HSE06@PBE run on Sn3S5Se (P3m1, trigonal), under biaxial strain of -2.25% in the (0001) plane finished: calculated energy gap = 1.2 eV
HSE06@PBE run on tantalum dioxide fluoride (P4/mmm, tetragonal), uniaxial strain ε = -2.4% along [001] finished: calculated energy gap = 3.3 eV; vs expt.: unstrained TaO2F (perovskite-type with empty A site, Pm-3m): band gap = 4.1 eV (powder, diffuse reflectance)
HSE06 hybrid DFT run on ordered W0.25Mo0.75Te2 (Imm2, orthorhombic) finished: calculated energy gap = 1.2 eV
r2SCANh run on ordered GaSb0.25As0.75 (P-43m, cubic) finished: calculated energy gap = 0.6 eV; vs expt.: GaSb0.25As0.75 (alloy, F-43m): band gap = 1.08 eV (film, 300 K, photoemission)
r2SCAN meta-GGA run on V2MnCoBi2 (R3m) finished: calculated energy gap = 0.5 eV
DFT (PBEsol) run on Bi2RuFeO6 (bismuth ruthenium iron oxide) (R3, rhombohedral), under biaxial strain of -3% in the (11-20) plane finished: calculated energy gap = 0.0 eV
DFT (PBEsol) run on ordered InAs0.5P0.5 (P3m1, trigonal), under biaxial strain of -1% in the (0001) plane (remark: doubtful: the gap is so narrow that the bands may be crossed or inverted) finished: calculated energy gap = 0.1 eV
r2SCAN meta-GGA run on Te2Nb2O9 (Fdd2, orthorhombic) finished: calculated energy gap = 3.2 eV